Calculated properties

Measurements on bulk WMoSe4 (alloy, P63/mmc) find a smallest direct gap of 1.6 eV (80 K, reflectance). HSE06@PBE gives a 2D slab of WMoSe4 (Pmma) (2-layer stack) a calculated smallest direct gap of 1.754 eV.
DFT (PBEsol) predicts that the S(N) defect (site 3 of 8) in Ge3Si3N8 (Pm) (on 1 of 16 sublattice sites) has a lattice constant a of 7.818 Å, a lattice constant b of 3.078 Å, a lattice constant c of 7.864 Å, a mean distance from the doped site to its 3 nearest neighbours of 2.164 Å and a change in volume per atom of 4.625 %.
DFT (PBEsol) gives the (11-20) surface of LiInTe2 (P3m1) (4.5 Å film) an electron affinity of 3.68 eV.
rev-vdW-DF2 predicts that HfSeTe (P3m1) has an energy of formation of -1.19 eV/atom.
r2SCAN+D3(BJ) gives PbHgTe2 (P3m1) a volume of 38.3 Å³/atom.
DFT (PBE) predicts that InGaAlBN4 (Pm) has a highest zone-centre vibration of the computed cell of 1007 cm⁻¹.
DFT (PBE) predicts that the Al(Y)^0 defect in YScAlN3 (P3m1) (24-atom simulation cell) has a mean outward shift of the defect site's first shell of neighbours of -0.111 Å and a largest shift of a host atom of 0.471 Å.
rev-vdW-DF2 predicts that Sb substituting for Se in FeSe (P4/nmm) (6.25% Sb) (remark: doubtful) has a density of states within about 0.4 eV of the Fermi level of 0.865 states/eV per atom.
DFT (r2SCAN) gives the (11-20) surface of WMoC2 (P-6m2) (8.7 Å film) a density of states within about 0.2 eV of the Fermi level of 0.402 states/eV per atom.
DFT (r2SCAN) predicts that Cs2MgZnF6 (Fm-3m) (remark: doubtful) has a hole mass (harmonic mean over directions) of 2.820 m_e.
DFT (PBEsol) gives InBPAs (P3m1) a volume of 19.0 Å³/atom.
As measured, BiSI (Pnma) has an ionisation energy of 6.1 eV (approximate; BiOI contamination observed on sample surface). DFT (r2SCAN) gives the (0 1 0) face of demicheleite-(I) (bismuth sulfoiodide) (4.2 Å thick layer) an ionization energy of 6.66 eV.